Simulation summary

Q: What does DFT-PBE give for TiTaB2 (R-3m, #166) (in the unit cell of TiTaC2)?
A: The computed Eg is 0.00 eV.

Task: estimate the DFT-PBE result for ordered W0.5Mo0.5Te2 (P-6m2, #187).
Answer: computed Eg 0.74 eV

Task: estimate the GW (G0W0 from PBE) result for matlockite-type BaFCl (P4/nmm, #129) (biaxial ε∥ = +2.4%, (001) plane).
Answer: computed Eg 8.16 eV

Q: What does r²SCAN+rVV10 give for ordered Nb0.5Ta0.5C (P4/mmm, #123)?
A: The computed Eg is 0.00 eV.

Q: What does PBE0@PBE give for AgLiTaNbO6 (R3, #146) (+1% axial strain in the [0001] direction)?
A: The computed Eg is 4.99 eV.

Q: What does DFT-r2SCAN give for Au4N3Br2Cl (C2) (+1.5% uniaxial strain along [100])?
A: The computed Eg is 0.00 eV.

Q: What does rev-vdW-DF2 give for ordered W0.25Mo0.75SeTe (P-6m2, #187) (biaxial ε∥ = +2%, (0001) plane)?
A: The computed Eg is 0.00 eV.

Q: What does HSE06@PBE give for Ga7P4As3 (R3, #146)?
A: The computed Eg is 2.11 eV.

Q: What does DFT-PBEsol give for GaAl2As3 (Imm2, #44) (under biaxial strain of +3% in the (001) plane, other dimensions fixed)?
A: The computed Eg is 0.83 eV.

Task: estimate the rVV10 result for AlB2N3 (R32).
Answer: computed Eg 1.25 eV

Q: What does GW (G0W0 from PBE) give for KNbO3 (P4mm) (+2.25% biaxial strain in the (001) plane)?
A: The computed Eg is 2.45 eV.

In the lab, GaAlO3 (alloy, R-3c) shows a band gap of 6.45 eV (film, XPS energy-loss onset).
Q: What does HSE06@PBE give for GaAlO3 (R32, #155) (biaxial ε∥ = -2%, (0001) plane)?
A: The computed Eg is 6.22 eV.

Task: estimate the DFT-PBEsol result for WCo3 (Pmmm) (spins alternating (110) planes).
Answer: computed Eg 0.00 eV

Measurements on BiOI (P4/nmm) find a band gap of 1.71 eV (powder, optical absorption edge).
Task: estimate the HSE06@PBE result for tetragonal BiOI (P4/nmm).
Answer: computed Eg 2.33 eV

Task: estimate the DFT-PBEsol result for SrPbZrRuO6 (Pmmm, #47) (in the unit cell of BaSrZrRuO6).
Answer: computed Eg 0.00 eV

Task: estimate the rev-vdW-DF2 result for B2NP (P-6m2) (at 3 GPa).
Answer: computed Eg 0.45 eV